At the r2SCAN+rVV10 level, NbN (niobium mononitride) (space group Fm-3m) shows a volume of 10.7 Å³ per atom. In the lab, NbN (Fm-3m) shows a volume of 10.57 Å³/atom (diffraction). At the MACE-MPA-0 (machine-learned potential) level, VNbO4 (space group Cmmm) ((100) in-plane biaxial strain of -2%) shows a volume of 11.3 Å³ per atom. According to MACE-MPA-0+D3(BJ) (machine-learned potential), CuI (copper iodide) (space group P3m1) ((0001) in-plane biaxial strain of -2%) has a volume of 24.5 Å³ per atom. In the lab, unstrained CuI (F-43m) shows a volume of 29.08 Å³/atom (diffraction). At the GGA-PBE level, Au2AgIn (space group P-6m2) shows a volume of 19.4 Å³ per atom.